Simulation summary

## Al5CoNbTi3 (P4mm, No. 99), -1% [001] uniaxial strain
PET-OMAD-S (machine-learned potential) results
volume: 14.9 Å³/atom

## BiSb3SeTe5, ultrathin sheet
DFT (r2SCAN) results
remark: doubtful
mh* (harmonic average over directions): 0.271 m₀

## O3PtSr (P6_322, No. 182)
r2SCAN+D3(BJ) results
formation enthalpy: -1.72 eV/atom

## C18H8O4 (P2_1/c, No. 14)
SevenNet-0+D3(BJ) (machine-learned potential) results
volume: 9.6 Å³/atom

## Ge3Ni2Sc2 (Cmcm, No. 63), -1.5% isotropic strain within the (001) plane
DFT (r2SCAN) results
volume: 15.4 Å³/atom

## FePtTi2 (P4/mmm, No. 123)
PBEsol+DMFT results
calculated band gap: 0.00 eV

## Cd6S2Se5Zn (R3m, No. 160)
DFT (r2SCAN) results
mh* (harmonic average over directions): 0.296 m₀

## Co6NiSi2Ti2 (P3m1, No. 156)
SevenNet-l3i5 (machine-learned potential) results
remark: without LO-TO splitting
highest phonon wavenumber at q = 0 (without LO–TO splitting): 364 cm^-1

## Fe2O4Yb (R-3m, No. 166)
DFT-PBEsol results
remark: doubtful
volume: 11.9 Å³/atom
measured: volume 12.33 Å³/atom (diffraction)

## VTe2 (P63mc), +2.25% biaxial strain in the (0001) plane
DFT (LDA) results
average DOS within approximately ±0.2 eV of the Fermi level: 0.831 states/eV per atom
spin polarisation of the electronic states near the Fermi level: -2.30 %
highest spin magnetic moment among all atomic sites: 0.538 Bohr magnetons

## MgO3Zr (P4mm, No. 99)
MACE-MPA-0+D3(BJ) (machine-learned potential) results
formation enthalpy: -2.94 eV/atom

## Al6CuRu2 (C2/c, No. 15), -1% [010] uniaxial strain
DFT-PBEsol results
volume: 16.3 Å³/atom

## CdMgO4Zn2 (R3m, No. 160), +1% isotropic strain within the (11-20) plane
DFT (r2SCAN) results
mh* (harmonic average over directions): 0.769 m₀
E_strained − E_unstrained: 1.539 meV atom⁻¹
mean biaxial stress (tension positive): 2.072 GPa

## Mo3Ta4W2 (P-3m1, No. 164)
DFT-PBEsol results
volume: 16.3 Å³/atom

## ilmenite-type LiNbO3 (R-3)
DFT (r2SCAN) results
mh* (harmonic average over directions): 1.750 m₀

## Ba3HfNb2O9 (P-3m1, No. 164)
hybrid DFT (HSE06) results
remark: doubtful: it includes the strain energy of another functional's geometry
formation enthalpy: -3.14 eV/atom